According to r²SCAN+U, orthorhombic In₂Mo₃O₁₂ has a formation energy of -1.9 eV atom⁻¹. According to r²SCAN, C1b MnPtSb has a maximum local moment m_max of 4.13 μB, a saturation magnetic polarisation J_s of 0.81 T, an absolute spin polarisation at the Fermi level of 43 % and an E(lowest non-FM order) − E(FM) of 123 meV per magnetic atom. When it is measured, the ordered moment is 4.02 μB (for Mn, the spin part alone, by x-ray magnetic circular dichroism) and the saturation magnetisation is 0.691 T (bulk value, approximate). According to r²SCAN, a Sc₄Ni₃Ga(11-20) slab (space group #166) (spin-unpolarized) has a surface energy γ of 1.4 J/m2. According to r²SCAN, V₂AlB₆ (space group #191) has a crystal density of 4.46 g/cm3, a decomposition energy (negative if stable) of 30 meV atom⁻¹ and a DOS(E_F) of 0.27 per eV per atom. At the r²SCAN+rVV10 level, TiSe2 (space group Fd-3m) shows a bulk modulus B_0 of 50 GPa. At the r²SCAN+U level, Ca2VO3 (space group C2/m) shows a calculated minimum direct band gap of 2.70 eV. At the r²SCAN level, Pd₅ZnSe (space group #123) shows a net magnetic moment μ of 0.0 μB/atom. According to r²SCAN+rVV10, pilsenite (Bi₄Te₃) has a calculated E_gap of 0.0 eV. According to r²SCAN, a Mg₅Zn₆(0 1 0) slab (space group #65) has a surface energy γ of 0.9 J/m2. At the r²SCAN level, wurtzite-derived Zn₃WN₄ shows a formation energy of -0.4 eV atom⁻¹. According to r²SCAN+U, NaV3O5(PO4)2 (space group Pna21) has a Λ_50 (r2SCAN+U phonon BTE, 300 K) of 13.2 nm and a four-phonon scattering fraction for heat-carrying modes at 300 K from the Boltzmann transport equation with r2SCAN+U of 19.7 %. At the r²SCAN level, stannite Cu₂CdSiTe₄ (space group #121) shows a crystal density of 5.77 g/cm3, a decomposition energy (negative if stable) of 10 meV atom⁻¹ and a cohesive energy E_c of 3.06 eV atom⁻¹. Measurements on it find a density of 5.86 g/cm³ (stannite, 300 K, X-ray). According to r²SCAN, Ti₅Al₃C (space group #193) has a crystal density of 4.01 g/cm3, a decomposition energy (negative if stable) of 79 meV atom⁻¹, a cohesive energy E_c of 5.13 eV atom⁻¹ and a DOS(E_F) of 0.55 per eV per atom. At the G0W0@r²SCAN (with r²SCAN's spin-orbit coupling added) level, scheelite-type BaWO₄ shows a calculated spin-orbit-corrected G0W0 minimum direct gap of 7.38 eV and a calculated minimum direct gap minus fundamental gap from G0W0 with spin-orbit coupling of 0.07 eV. At the r²SCAN+rVV10 level, spinel Ho₂CdS₄ shows a lattice contribution to the thermal conductivity at 300 K, maximized over direction (Boltzmann equation, r2SCAN functional) of 5.98 W/(m·K). According to r²SCAN, an Ag₂SiTe₂Se(0 1 0) slab (space group #36) has a surface energy γ of 0.2 J/m2. At the r²SCAN level, Ga₃Ge (space group #225) shows a formation energy of 0.3 eV atom⁻¹. At the r²SCAN level, Li₆Sr₂Mg (space group #164) shows a shear modulus of elasticity of 5 GPa and a Young's modulus of 14 GPa. According to r²SCAN, Ba₂Ag₃In₂ (space group #63) has a shear modulus of elasticity of 16 GPa and a Young's modulus of 43 GPa. At the r²SCAN+rVV10 level, Ir₂S₃ (space group #60) shows a calculated E_gap of 1.1 eV. At the r²SCAN level, Ni₂Zn₃Ge (space group #227) shows a current spin polarization (I_maj − I_min)/(I_maj + I_min) of 0.00 %, an ω_p,min over all directions of 4.77 eV, a maximum directional plasma frequency ω_p,max of 4.77 eV, a resistivity scaling figure of merit ρ_0 × λ of 13.6 10⁻¹⁶ Ω m², a ρλ along the best axis of 13.6 10⁻¹⁶ Ω m² and a ρλ along the worst axis of 13.6 10⁻¹⁶ Ω m². According to Boltzmann equation in r²SCAN, 3C-SiC (space group F-43m) has a lattice thermal conductivity anisotropy ratio κ_max/κ_min at 300 K (BTE, r2SCAN) of 1.00, a r2SCAN BTE phonon thermal conductivity κ_ph in the direction of poorest heat conduction at 300 K of 491.53 W/(m·K), a r2SCAN average phonon linewidth-to-frequency ratio at 300 K of 0.1 % and an average κ_L at 300 K (BTE, r2SCAN) of 491.53 W/(m·K). When SiC (F-43m) is measured, the thermal conductivity is 500 W/(m K) (β (cubic, 3C)). According to HSE06, ordered In₀.₅Al₀.₅Sb (space group #122) has a net magnetic moment μ of 0.0 μB/atom. According to HSE06, Ba₄ZrO₆ (space group #167) has a calculated minimum direct band gap of 4.59 eV. At the r²SCAN, with independent particles level, Mn₂ZnC (space group #194) shows a film k at 365 nm of 2.14 and a Re(ñ) of the film at 365 nm of 2.51. According to r²SCAN, a GdNi₃(01-15) slab (space group #166) (remark: perhaps lowered by a distortion) has a surface energy γ of 1.7 J/m2. According to PBEsol, Ca₅Si₂Sb (space group #140) has a volume per atom of 27 A^3/atom. According to r²SCANh, La₃AgO₆ (space group #10) has a volume per atom of 15 A^3/atom. At the r²SCAN level, Ti₃SnN₂ (space group #194) shows a volume per atom of 13 A^3/atom. At the B3LYP level, Ag2Al2SeS3 (space group C2) (remark: without LO-TO splitting) shows a maximum zone-center phonon frequency (no LO-TO splitting) of 416 cm-1. At the r²SCAN+U level, the (20-1) surface of NiS3O9 (space group Cc) (remark: may be polar) shows a surface energy γ of 0.3 J/m2. At the HSE06 level, Sm₄PdO₇ (space group #2) (remark: 4f levels left out) shows a calculated E_gap of 2.8 eV.